Simulation summary

InSbSe in Cm / TM (remark: doubtful: it includes the strain energy of another functional's geometry) / energy of formation: -0.29 eV/atom
C3H9In in P42/n, at 1.5 gigapascals / HSE06+D3(BJ) / volume: 8.7 Å³/atom; vs experiment: C3H9In (P42/n) at ambient pressure: volume = 10.27 Å³/atom (100 K, diffraction)
MgTaPt6 in P4/mmm / DFT-r2SCAN / elastic constant C33: 343.3 GPa / elastic constant C44: 129.4 GPa / Poisson's ratio (Hill average): 0.305 / longitudinal speed of sound in a polycrystal: 4.533 km/s / transverse speed of sound in a polycrystal: 2.400 km/s / elastic Debye temperature: 321.2 K
Pt5Mn in P4/mmm / DFT-HSE06 (remark: not the ground state) / bulk modulus: 228 GPa
Cu4NiSi2S7 in C2, at 6 gigapascals / DFT-HSE06 / net moment: 0.14 μB/atom
Mg2FeH6 in Fm-3m / DFT-HSE06 / calculated band gap: 4.27 eV
La6C2BiSb in Fm-3m / DFT-r2SCAN / lattice constant a: 10.41 Å / density: 6.990 g/cm³ / mean distance to the nearest neighbour: 2.819 Å
Ba3SnO5 in P-43m, fixed Ba3GeO5 cell / DD-RSH-CAM / calculated band gap: 3.87 eV
SrP6 in Fddd, at 1 gigapascals / DFT-PBEsol / calculated band gap: 0.00 eV
211 MAX phase Nb2AlC, sheared by +2.4% between the [1-100] and [11-20] axes / DFT-PBEsol / density of states within about 0.2 eV of the Fermi level: 0.396 states/eV per atom / energy relative to the unstrained cell: 2.935 meV/atom / shear stress: 2.728 GPa
SbNbO4 in C2/c / DFT-PBEsol / energy of formation: -2.17 eV/atom
B19 WIr in Pmma, uniaxial strain ∥ [001]: -1.2% / DFT-r2SCAN / longest distance from Ir to its first shell of neighbours: 2.798 Å / mean transverse strain: 0.288 %
TaW6Ti in P4/mmm / DFT-PBEsol / volume: 15.8 Å³/atom
Ca4TeSF4 in Cmmm, uniaxial strain ∥ [010]: +2.4% / DFT-PBEsol / onset of strong absorption (10 per μm): 3.087 eV / reflectance at 589 nm: 16.94 % / refractive index at 589 nm: 2.399 / extinction coefficient at 589 nm: 0.000 / refractive index at 193 nm: 1.474 / extinction coefficient at 193 nm: 1.568
TaS2, sheet / DFT (LDA) (remark: without LO-TO splitting) / top optical phonon: 379 cm-1
ordered AlP0.8As0.2 in R-3m / DFT-HSE06 / density of states within about 0.2 eV of the Fermi level: 0.207 states/eV per atom
BaMn2As2O in P4/mmm, parallel spin configuration / DFT (LDA) / net moment: 1.02 μB/atom
ordered In0.25Al0.75N in R3m / DFT-r2SCAN / calculated band gap: 1.72 eV
Zr6CuP2 in P-62m / DFT (LDA) / volume: 17.8 Å³/atom
GeSi5 in P-3m1, +2% [0001] uniaxial strain, lateral dimensions fixed / Tersoff (force field) / lowest optical phonon at the zone centre (negative if imaginary): 65.09 cm⁻¹
MgCd5S2Te4 in P3m1 / DFT-PBEsol / volume: 30.7 Å³/atom
Hf3NbS8 in R-3m / PET-OMat-S (machine-learned potential) (remark: doubtful: it includes the strain energy of another functional's geometry) / energy of formation: -1.40 eV/atom
Ag2VPO6 in C2/m, +2% isotropic strain within the (100) plane / DFT-r2SCAN (remark: doubtful) / mean electron mass: 4.32 m_e
tetragonal TiRh, uniaxial strain ∥ [001]: -1.5% / DFT-PBEsol / mean Fermi velocity: 3.448 10⁵ m/s / energy relative to the unstrained cell: 1.421 meV/atom / uniaxial stress, positive in tension: -1.737 GPa